ordered Cd₀.₅Zn₀.₅Sb (space group Pca2₁, No. 29) was studied in r²SCAN, where its mean atomic volume equals 26.8 Å^3/atom.
Experimentally, Cs2KBiF6 (Fm-3m) has a volume of 21.83 Å³/atom (diffraction). double perovskite Cs₂KBiF₆ was studied in r2SCAN+rVV10, where its mean atomic volume equals 21.5 Å^3/atom.
Within r2SCAN+rVV10, Lu3HfTe4 (space group R-3m) (no spin) is found to have a mean atomic volume of 26.2 Å^3/atom.
Within r²SCAN, ordered HgAs₁.₅P₀.₅ (space group Cm, No. 8) is found to have a mean atomic volume of 24.6 Å^3/atom.
Within r2SCAN+rVV10, Be₇SnTe₈ (space group P3m1, No. 156) is found to have a mean atomic volume of 23.8 Å^3/atom.
Within vdW-DF-cx, CaLaGa₄ (space group P6/mmm, No. 191) is found to have a mean atomic volume of 22.8 Å^3/atom.
Within r2SCAN+D4, Si₆As₈Se₃ (space group P31m, No. 157) is found to have a mean atomic volume of 24.2 Å^3/atom.
Experiment gives NiCl2 (R-3m) a volume of 20.31 Å³/atom (diffraction). Within HSE06+D3, NiCl₂ (space group P3̄m1, No. 164) is found to have a mean atomic volume of 19.5 Å^3/atom.
Ge₁₃Se₃ (space group Pmma, No. 51) was studied in HSE, where its mean atomic volume equals 26.1 Å^3/atom.
Within r2SCAN+rVV10, Y₃BiMgSe₃ (space group Pm3̄m, No. 221) is found to have a mean atomic volume of 25.7 Å^3/atom.
Ta₂Ni₄Ir (space group C2/m, No. 12) was studied in r²SCAN, where its mean atomic volume equals 13.0 Å^3/atom.
Within r2SCAN+rVV10, Ag₂Mg₂CdTe₄ (space group P3̄m1, No. 164) is found to have a mean atomic volume of 25.8 Å^3/atom.
AgAlSi₂As₄ (space group I4̄, No. 82) was studied in HSE, where its mean atomic volume equals 22.3 Å^3/atom.
Within r2SCAN+D4, TmOCl (space group R-3m) is found to have a mean atomic volume of 18.4 Å^3/atom.
Rb₂Hg₇S₈ (space group P3̄m1, No. 164) was studied in r2SCAN+rVV10, where its mean atomic volume equals 26.2 Å^3/atom.
NiAu₂O₄ (space group I4/mmm, No. 139) was studied in r2SCAN+U, where its mean atomic volume equals 14.5 Å^3/atom.
In experiments on SiF4 (I-43m), the volume is 15.83 Å³/atom (diffraction). Within optB86b-vdW, SiF₄ (space group I4/mmm, No. 139) is found to have a mean atomic volume of 11.1 Å^3/atom.
Al₄V₂O₁₁ (space group R32, No. 155) was studied in r2SCAN+D4, where its mean atomic volume equals 10.7 Å^3/atom.
Within r²SCAN, BiIn₂GaO₅ (space group P6̄m2, No. 187) is found to have a mean atomic volume of 13.8 Å^3/atom.
Li₂BaTb₃ScTe₆ (space group R3m, No. 160) was studied in r²SCAN, where its mean atomic volume equals 29.0 Å^3/atom.
Within GGA-PBEsol, Ti6Os5Cd (space group P4/mmm) is found to have a mean atomic volume of 14.9 Å^3/atom.
When BiInO3 (Pna21) is measured, the volume is 13.99 Å³/atom (diffraction). Within r²SCAN, BiInO₃ (space group R3c, No. 161) is found to have a mean atomic volume of 14.5 Å^3/atom.
Experiment gives WO2 (P21/c) a volume of 11.09 Å³/atom (diffraction). high-pressure orthorhombic WO₂ was studied in r²SCAN, where its mean atomic volume equals 10.9 Å^3/atom.
When Th3Sb4 (I-43d) is measured, the volume is 29.51 Å³/atom (diffraction). Th3P4-type Th₃Sb₄ was studied in HSE, where its mean atomic volume equals 29.7 Å^3/atom.